DFT results

formula & space group & method & remark & result & experiment \\
\hline
P2YZr & R-3m & r2SCAN meta-GGA & - & resistivity times mean free path along worst axis 15.2 ×10⁻¹⁶ Ω m² & - \\
ErGePd & Imm2 & r2SCAN meta-GGA & metallic, and in good metals electrons carry most of the heat & bulk over shear modulus 2.22; longitudinal sound speed 4.23 km/s; transverse sound speed 2.24 km/s; mean sound speed 2.51 km/s; Debye temperature 280 K; minimum lattice thermal conductivity 0.68 W/(m K) & - \\
Cu2MgSnS4 & I-42m & r2SCAN meta-GGA & - & mean Bader charge (Cu) 0.53 e; mean Bader charge (Mg) 1.67 e; mean Bader charge (Sn) 1.53 e; mean Bader charge (S) -1.06 e & - \\
Cl4Li2Mn & Imma & r²SCAN+U & - & mean Bader charge (Li) 0.91 e; mean Bader charge (Mn) 1.46 e; mean Bader charge (Cl) -0.82 e & - \\
Br5FRb2Re & I4mm & r²SCAN+rVV10 & - & hole mass (in the ab plane) 2.9 m_e; hole mass (along c) 1.8 m_e & - \\
In2(CN2)3 & R-3c & r2SCAN meta-GGA & - & bulk modulus 82 GPa & - \\
Cu3RuY4 & P4/mmm & r2SCAN meta-GGA & - & bulk modulus 83 GPa & - \\
Cu3Ti2 & Cmcm & r2SCAN meta-GGA & - & volume 13.6 Å³ per atom & Cu3Ti2 (I4/mmm): volume 13.77 Å³/atom (diffraction) \\